Simulation summary

orthorhombic Ir5Co (Amm2), udud magnetic order / DFT (PBEsol) / mean nearest-neighbour distance 2.649 Å
hexagonal GdCuSi (P63/mmc), -1.5% (10-10) biaxial strain / MACE-MPA-0 (machine-learned potential) / strain energy per atom 4.178 meV atom⁻¹ / mean in-plane stress (negative in compression) -2.367 GPa
thortveitite-type indium pyrosilicate / DFT (PBEsol) / unit cell dimension a 6.634 Å / lattice constant b 8.659 Å / cell length c 4.731 Å / D_calc 4.982 g cm⁻³ / mean nearest-neighbour distance 1.724 Å / β (conventional cell) 102.6 deg; vs observed: a = 6.626, b = 8.604, c = 4.707 Å (single crystal, 300 K, single-crystal X-ray diffraction, on the paper's own axes), density = 5112 kg/m³
monoclinic Li2SiSe3 (Cc) / AK13 / average electronic part of the relative permittivity 4.184 / directionally averaged long-wavelength refractive index 2.045